Simulation summary

Within DFT-r2SCAN, monoclinic niobium dinitride in P2₁/c is found to have a net magnetic moment μ of 0.0 μ_B/atom.
elpasolite Rb₂KInF₆ was studied in DFT-r2SCAN, where its net magnetic moment μ equals 0.0 μ_B/atom.
Within DFT-r2SCAN, orthorhombic Eu₄Cr₂N₅H₃ in Pmmm is found to have a V/N of 12 A^3/atom.
Ga3AsTe3 in Cm was studied in r²SCAN+rVV10, where its mass density equals 5.59 g cm⁻³, its energy above the convex hull of competing phases equals 22 meV atom⁻¹, its energy of cohesion equals 3.19 eV per atom and its electronic DOS g(E_F) equals 0.01 per eV per atom.
hexagonal ZrNbP in P6₃mc was studied in DFT-r2SCAN, where its calculated energy gap equals 0.0 eV.
Within r²SCAN+U, orthorhombic MnICl in Pmm2 is found to have a V/N of 34 A^3/atom.
Within r²SCAN+D4, rhombohedral Ge₂TeSe in R3m is found to have a V/N of 26 A^3/atom.
monoclinic TiO in C2/m (no spin) was studied in r²SCAN+U, where its shear modulus of elasticity equals 120 GPa and its elastic modulus equals 303 GPa.
tetragonal TlCl₂ in I4₁/a was studied in r²SCAN+rVV10, where its calculated energy gap equals 2.3 eV.
monoclinic Cm₃O₂Cl₅ in P2₁/m was studied in r²SCAN+rVV10, where its calculated energy gap equals 3.0 eV.
Within a learned potential, monoclinic CsTiTe₂ in C2/m is found to have an energy of the lowest competing structure from a structure search relative to this crystal (both relaxed with an MLIP only) of -20 meV atom⁻¹.
orthorhombic Ni₂AlSi in Pmc2₁ was studied in DFT-PBE, where its shear modulus of elasticity equals 59.9 GPa and its elastic modulus equals 158 GPa.
triclinic Li₉Fe₅O₁₄ in P-1 was studied in r²SCAN+U, where its V/N equals 8 A^3/atom.
Within r²SCAN+U, Tl3Mo2Cl9 in R3m is found to have a V/N of 28 A^3/atom.
orthorhombic Tl₂PdTe₂ in Pbam was studied in r²SCAN+rVV10, where its mass density equals 8.77 g cm⁻³, its energy of cohesion equals 3.19 eV per atom and its electronic DOS g(E_F) equals 0.139 per eV per atom.
Cu3Au-type Pd₃Sn was studied in DFT-r2SCAN, where its formation energy per atom equals -0.5 eV per atom.
Within DD-RSH-CAM with spin-orbit coupling, rhombohedral Ba₃GaSnH₅ in R3m is found to have a calculated difference between the lowest direct and fundamental band gaps (E_dir − E_g) in DD-RSH-CAM of 0.61 eV.
Within DFT-r2SCAN, hexagonal YMg₂Be₃Si₃ in P-6m2 is found to have a net magnetic moment μ of 0.0 μ_B/atom.
Within DFT-r2SCAN, orthorhombic MnPt₃O₆ in Cmmm is found to have a mass density of 10.72 g cm⁻³, an energy above the convex hull of competing phases of 63 meV atom⁻¹ and an energy of cohesion of 4.67 eV per atom.
KNi4S4 in I4/m was studied in DFT-r2SCAN (remark: the magnetic order is undecided), where its maximum on-site magnetic moment equals 0.19 Bohr magnetons, its magnetisation μ_0M equals 0.07 T, its absolute DOS spin polarization at E_F equals 5 % and its energy of the lowest non-ferromagnetic order relative to the ferromagnetic state equals 0.0 meV per magnetic atom.
Within DFT-PBE, cubic BaPbO3 in Pm-3m is found to have a formation energy per atom of -1.6 eV per atom.
monoclinic Cs₃NiO₄ in P2₁/m was studied in r²SCAN+rVV10, where its V/N equals 22 A^3/atom.
Mn2O3 in Immm was studied in r²SCAN linear response, mean field, where its mean-field T_N from linear-response exchange constants equals 835 K.
monoclinic NiAlCrO₄ in P2/c was studied in r²SCAN+U, where its shear modulus of elasticity equals 103 GPa and its elastic modulus equals 267 GPa.
Measurements on As (R-3m) find a volume of 21.30 Å³/atom (4 K, diffraction). Within DFT-PBE, cubic arsenic in I-43d is found to have a V/N of 20 A^3/atom.
orthorhombic pentalithium gallate in Pmmn was studied in DFT-HSE06, where its calculated minimum direct energy gap equals 5.77 eV.
tetragonal Na₂MnF₅ in P4/mmm was studied in r²SCAN+U, where its V/N equals 15 A^3/atom.
orthorhombic LaEu₂F₇ in Imm2 was studied in DFT-r2SCAN, where its V/N equals 15 A^3/atom.
Within r²SCAN+U, monoclinic Co₃F₈ in P2 is found to have a net magnetic moment μ of 0.0 μ_B/atom.
Within r²SCAN+U, KCrBr2F2 in C2/c is found to have a formation energy per atom of -2.2 eV per atom.
Within DFT-r2SCAN, RbHgCl3 in Pm-3m is found to have a mass density of 4.41 g cm⁻³, an energy above the convex hull of competing phases of 39 meV atom⁻¹, an energy of cohesion of 2.39 eV per atom and an electronic DOS g(E_F) of 0.03 per eV per atom.
monoclinic Mg₃Mn₂V₂O₈ in C2/m was studied in r²SCAN+rVV10, where its mass density equals 4.57 g cm⁻³, its energy above the convex hull of competing phases equals 85 meV atom⁻¹ and its energy of cohesion equals 5.56 eV per atom.